| Crystal | Symmetry | Case | lab value | Method | Volume [Å³ per atom] |
|---|---|---|---|---|---|
| In2NP | P-4m2 | - | - | PET-OMAD-S (machine-learned potential) | 20.0 |
| MoPt | Pmma | +2.25% biaxial strain in the (010) plane | - | PBE | 15.9 |
| ordered MgSe0.75S0.25 | Pm-3m | - | - | PBE | 20.2 |
| hexagonal diamond Si | P63/mmc | - | Si (Fd-3m): volume = 20.02 Å³/atom (diffraction) | rSCAN | 20.1 |
| MgCaGe2O6 | R-3 | - | - | PET-OMAD-S (machine-learned potential) | 12.3 |
| ordered Si0.5Ge0.5 | P-3m1 | - | - | PBEsol | 21.3 |
| α-ThSi2-type LaSi2 | - | - | - | r2SCAN | 21.8 |
| anhydrite (CaSO4) | Cmcm | - | volume = 12.73 Å³/atom (diffraction) | MACE-MPA-0 (machine-learned potential) | 13.2 |
| CsCl-type ScMg | - | - | - | MACE-MPA-0 (machine-learned potential) | 23.2 |
| NbVHfN3 | I4mm | - | - | PET-MAD-S 1.6 (machine-learned potential) | 10.6 |
| zircon VLuO4 | - | - | volume = 12.80 Å³/atom (298 K, diffraction) | LDA | 12.2 |
| α-Ti | P63/mmc | - | volume = 17.64 Å³/atom (diffraction) | PBE | 17.4 |
| ordered Cd0.5Zn0.5Se | P3m1 | - | - | PET-OMAD-S (machine-learned potential) | 25.2 |
| HfZr2CN2 | P-3m1 | - | - | PBE | 12.4 |
| NaNCO | R3m | - | volume = 13.93 Å³/atom (diffraction) | SevenNet-0 (machine-learned potential) | 14.7 |
| L12 Cu3Pt | - | at 1.5 GPa | - | PBE | 12.9 |